Simulation summary

RuMo [Pm-3m] by DFT-PBE => volume 15.1 Å³/atom
Cr2AlAs [P21], -3% biaxial strain in the (100) plane by PET-OMat-S (machine-learned potential) => volume 13.2 Å³/atom
Zr12MnCoTe4 [P-62m] by DFT (LDA) => volume 20.1 Å³/atom
4H-SiC, +2.4% biaxial strain in the (0001) plane by PET-OMAD-S (machine-learned potential) => volume 10.8 Å³/atom; vs measured: unstrained SiC (R3m): volume 10.33 Å³/atom (diffraction)
Fe5Co2 [Fmmm], +0.8% biaxial strain in the (001) plane by MACE-MPA-0 (machine-learned potential) => volume 11.8 Å³/atom
ScZrCo2In [Cmmm], at 7.5 GPa by PET-OMat-S (machine-learned potential) => volume 16.1 Å³/atom
Sr2PbO4 [Pbam] by PET-OMat-S (machine-learned potential) => volume 16.2 Å³/atom; vs measured: volume 15.47 Å³/atom (diffraction)
PbSiGe2 [Cm] by DFT-PBE => volume 27.1 Å³/atom
La2Hf2O7 [Cmc21] by DFT-PBEsol => volume 14.3 Å³/atom
La2Co3 [Cmce], -2% biaxial strain in the (001) plane by DFT-PBEsol => volume 18.0 Å³/atom; vs measured: unstrained La2Co3 (Cmce): volume 19.59 Å³/atom (diffraction)
InNbO4 [P-4m2] by DFT-r2SCAN => volume 11.2 Å³/atom; vs measured: InNbO4 (P2/c): volume 11.96 Å³/atom (diffraction)
Sn [Cmmm] by DFT-PBE => volume 29.2 Å³/atom; vs measured: Sn (I41/amd): volume 27.06 Å³/atom (298 K, diffraction)
CdInAlO4 [R3m], at 1.5 GPa by MACE-MPA-0+D3(BJ) (machine-learned potential) => volume 12.3 Å³/atom
Hf4ZrCN4 [Imm2], -2.4% biaxial strain in the (001) plane by DFT-PBEsol => volume 11.2 Å³/atom
ordered In0.5Ga0.5Te [R-3m] by PET-OMAD-S (machine-learned potential) => volume 26.7 Å³/atom
willemite-II Si3N4 [I-43d] by MACE-MPA-0+D3(BJ) (machine-learned potential) => volume 9.6 Å³/atom; vs measured: Si3N4 (P63/m): volume 10.39 Å³/atom (150 K, diffraction)
Bi4AsO4I [C2/m], -0.75% uniaxial strain along [001] by DFT-r2SCAN => volume 20.3 Å³/atom
Sc2GeHfO7 [Cm] by MACE-MPA-0 (machine-learned potential) => volume 13.9 Å³/atom
KAlHf2O6 [P4/mmm] by SevenNet-0 (machine-learned potential) => volume 13.4 Å³/atom
K2Te [Fm-3m], at 2 GPa by PET-OMAD-S (machine-learned potential) => volume 39.4 Å³/atom; vs measured: K2Te (Fm-3m) at ambient pressure: volume 45.15 Å³/atom (diffraction)
MoW [P4/mmm] by DFT-PBEsol => volume 15.8 Å³/atom
VTiCN [R3m] by PET-OMat-S (machine-learned potential) => volume 9.4 Å³/atom
YAlO3 [R-3c], at 4 GPa by DFT-PBEsol => volume 9.9 Å³/atom; vs measured: YAlO3 (P63/mmc) at ambient pressure: volume 12.34 Å³/atom (diffraction)
PdAuAgBi [R-3m] by DFT-PBEsol => volume 18.7 Å³/atom